Calculated properties

crystal & space group & system & method & remark & result & measured \\
\hline
CuZnO2 & P-4m2 & Mn substituting for Zn, 1 in 8 & HSEsol & - & total spin moment m$_{s}$ of the cell 7 μ_B; largest single-site spin moment (m$_{max}$) 1.696 μ_B & - \\
LiMnPO4 & I-4 & Co substituting for Mn, 1 in 5 & GGA-PBEsol & - & lattice parameter a 4.814 Å; c 7.415 Å; mean distance between the dopant and its 4 nearest neighbours 1.963 Å; relative change in mean atomic volume -0.977 % & - \\
alpha-Bi(11$\bar{2}$0) slab & - & 11.5 Å thick film & DFT-LDA & doubtful: it includes the strain energy of another functional's geometry & surface energy γ 0.5 J/m² & Bi (phase not stated): mean surface energy = 0.501 J/m² (509 to 518 K) \\
hexagonal Mg-Au-Ga compound MgAuGa & P$\bar{6}$2m, hexagonal & indium substituting for gold (next to 6 Ga and 3 Mg), 16.7% In substitution & WC & - & electronic density of states near the Fermi level (within about 0.4 eV) 0.341 states/eV per atom & - \\
BN & F-43m & (110) surface, 3.8 Å film & r²SCAN & - & calculated minimum direct band gap 1.262 eV & BN (hexagonal layered, P63/mmc): smallest direct gap = 6.36 eV (film, 300 K, photocurrent excitation spectroscopy) \\
trigonal Si$_{6}$Sn$_{3}$Ge$_{2}$C & P3, trigonal & - & PET-MAD-S 1.6 (machine-learned potential) & - & E$_{f}$ 0.2 eV/atom & - \\
Al2TeSe & - & neutral Se vacancy in a sheet, 36-atom cell & PBE+D3(BJ) & doubtful & valence band maximum below the vacuum level 5.2 eV & - \\
orthorhombic Ta-W compound TaW$_{2}$(010) slab & Fmmm, orthorhombic & 6.9 Å thick film & GGA-PBE & - & average nearest-neighbor distance 2.746 Å; film thickness (nucleus to nucleus) 4.686 Å; minimum interatomic distance 2.713 Å & - \\
tetragonal Mo-Ni compound MoNi(110) slab & P4/mmm, tetragonal & 5.5 Å thick film & GGA-PBEsol & - & WF 4.3 eV & - \\
hexagonal Mg-Au compound Mg$_{3}$Au(0001) slab & P6$_{3}$/mmc, hexagonal & 17.0 Å thick film & GGA-PBEsol & - & average nearest-neighbor distance 2.739 Å; film thickness (nucleus to nucleus) 15.44 Å; minimum interatomic distance 2.683 Å & - \\
MnFe2Ni3 & Pmmm & (110) surface, 8.1 Å film & GGA-PBEsol & - & surface energy γ 2.4 J/m² & - \\
rhombohedral gallium sulfide GaS & R$\bar{3}$m, rhombohedral & isolated sheet, 1 monolayer & r2SCAN+rVV10 & - & valence band maximum below the vacuum level 6.5 eV & GaS (P63/mmc): ionisation energy = 6.5 eV \\